Ba2SiSe5 (space group Cm) / DFT (r2SCAN) / mean atomic volume: 31.1 Å³ per atom
Ag2ZnSiSSe3 (space group #8) / PET-OMat-S (machine-learned potential) / mean atomic volume: 24.0 Å³ per atom
Ti2In (space group #194) / vdW-DF3-opt2 / mean atomic volume: 18.1 Å³ per atom
Li2HgI4 (space group #121), P = 0.5 GPa / PBEsol+D3(BJ) / mean atomic volume: 31.5 Å³ per atom
Y3Co2Ga (space group #123), biaxial ε_∥ = -1.5%, (001) plane / DFT (r2SCAN) / mean atomic volume: 20.4 Å³ per atom
LiAg3TiSe4 (space group #215) / SevenNet-0+D3(BJ) (machine-learned potential) / mean atomic volume: 24.9 Å³ per atom
Ni2PtAl3 (space group #65) / r²SCAN+rVV10 / mean atomic volume: 12.6 Å³ per atom
frankdicksonite (BaF2), initially fluorite-type / optB88-vdW / mean atomic volume: 19.9 Å³ per atom [measured: volume = 19.86 Å³/atom (diffraction)]
Ag2CdI4 (space group I-42m), +1.2% biaxial strain in the (100) plane / hybrid DFT (HSE06) / mean atomic volume: 40.3 Å³ per atom
VW (space group #227), 2/2 SL / DFT (r2SCAN) / mean atomic volume: 14.6 Å³ per atom
TaIrCu (space group #44) / hybrid DFT (HSE06) / mean atomic volume: 14.5 Å³ per atom
Y4OS3 (space group Cmmm) / hybrid DFT (HSE06) / mean atomic volume: 19.1 Å³ per atom
MgZn2SSe2 (space group #119), biaxial ε_∥ = +2%, (100) plane / DFT-PBEsol / mean atomic volume: 23.0 Å³ per atom
NiCu3 (space group Pmmm) / DFT-PBEsol / mean atomic volume: 11.0 Å³ per atom
Al2NP (space group #160), P = 7.5 GPa / PBEsol+D3(BJ) / mean atomic volume: 13.8 Å³ per atom
SrYSn4 (space group #119) / hybrid DFT (HSE06) / mean atomic volume: 30.5 Å³ per atom
Pb3CdTe4 (space group #47), biaxial ε_∥ = -1%, (001) plane / HISS+SOC / mean atomic volume: 32.1 Å³ per atom
Cs2Pb2I2Cl3Br (space group #38) / BEEF-vdW / mean atomic volume: 42.8 Å³ per atom
CoCuNi2 (space group #10) / EAM (force field) / mean atomic volume: 11.2 Å³ per atom
CsRbOsO2F4 (space group #8), biaxial ε_∥ = +3%, (001) plane / DFT-PBEsol / mean atomic volume: 18.3 Å³ per atom
ordered InAs0.8Sb0.2 (space group #160), P = 2 GPa / GAM / mean atomic volume: 31.0 Å³ per atom
Ag2SiTe3 (space group #8) / r²SCAN+rVV10 / mean atomic volume: 29.9 Å³ per atom
CsPbTlCl6 (space group #149) / DFT (r2SCAN) / mean atomic volume: 38.1 Å³ per atom
rhombohedral perovskite LaCoO3 / hybrid DFT (HSE06) / mean atomic volume: 10.9 Å³ per atom [measured: LaCoO3 (Pm-3m): volume = 11.15 Å³/atom (diffraction)]